1. RhAl2 (Fm-3m): PBEsol volume 16.4 Å³/atom
2. CaSnN2 (R-3m, rhombohedral): SevenNet-0 (machine-learned potential) volume 13.4 Å³/atom
3. AgGaTe2 (I-42d): PBEsol volume 29.8 Å³/atom [lab value: volume = 29.51 Å³/atom (diffraction)]
4. Ni2Pt2Al5Si3 (Fmm2, orthorhombic): PBEsol volume 15.2 Å³/atom
5. IrPtSn4 (P4/mmm, tetragonal): PBEsol volume 21.7 Å³/atom
6. Zr4TiO5 (C2/m): MACE-MPA-0 (machine-learned potential) volume 13.3 Å³/atom
7. CaAuIn2 (Cmcm, orthorhombic): PBEsol volume 23.1 Å³/atom [lab value: volume = 23.29 Å³/atom (diffraction)]
8. W3Nb3Pt2 (P-4m2, tetragonal): PET-OMAD-S (machine-learned potential) volume 16.1 Å³/atom
9. CoNiCu3Al5 (P4mm, tetragonal): r2SCAN volume 12.4 Å³/atom
10. Cs2BaCd2Se4 (C2/m, monoclinic): r2SCAN volume 35.8 Å³/atom
11. Bi3SbO2S4 (Cm): WC volume 22.0 Å³/atom
12. Ti3TaRu2 (P4/mmm, tetragonal): PBEsol volume 15.0 Å³/atom
13. Cd3Zn3Te2S2Se2 (Cm, monoclinic): r²SCAN+rVV10 volume 26.0 Å³/atom
14. SrAu2SiSe4 (I222, orthorhombic): PET-OMat-S (machine-learned potential) volume 27.6 Å³/atom
15. IrAsTe (P213): PBEsol volume 19.6 Å³/atom
16. ordered In2S1.5Se1.5 (C2, monoclinic): HSE06 volume 23.9 Å³/atom